According to RPA, on RPBE's structures, the (100) facet of WN in Pm-3m, cubic (sites: 1) has an E_ads(H) from the RPA of -0.30 eV. According to r²SCAN+rVV10, Hg3As4O12I2 in P-1, triclinic has a density of 6.75 g/cm^3, an energy above the lowest-energy combination of other phases of 17 meV atom⁻¹ and a cohesive energy Ec of 3.49 eV atom⁻¹. At the r2SCAN level, Sc2Be17 in R-3m, rhombohedral (elements: metals) shows a lowest antisite pair formation energy of 3.87 eV. According to r²SCAN+D4, Tb4Y6Te15 in C2/m, monoclinic has a ΔHf of -1.65 eV atom⁻¹. At the r2SCAN level, the (11-22) facet of Hf3Ta2Si3N in P63/mcm, hexagonal shows a surface formation energy of 2.26 J/m2. At the r2SCAN level, the (10-1) facet of Nd5CSe4 in C2/m, monoclinic (remark: on (10−1), with the saddle 0.29 eV below the gas) shows an energy barrier for dissociating gaseous NH3 on the surface (r²SCAN) of 0.00 eV. According to r2SCAN, the (110) facet of LaAcAl2O6 in Fm-3m, cubic (remark: may be polar) has a surface formation energy of 4.39 J/m2. According to r2SCAN, SrIn2S4 in Fddd, orthorhombic has a magnetic moment of 0.00 μB/atom. According to r²SCAN+rVV10, BiNb6O10(AsO4)5 in P-4, tetragonal has a calculated band gap of 1.83 eV. According to r²SCAN+rVV10, Ta2O5 in Cmmm, orthorhombic has a bulk elastic modulus of 87 GPa. In experiments on NdTaO4 (C2/c), the volume is 13.06 Å³/atom (diffraction). At the r2SCAN level, fergusonite-type NdTaO4 shows a volume of 13.3 Å³ per atom. At the r2SCAN level, ScHf2Ti6N9 in P-31m, trigonal shows a bulk elastic modulus of 273 GPa.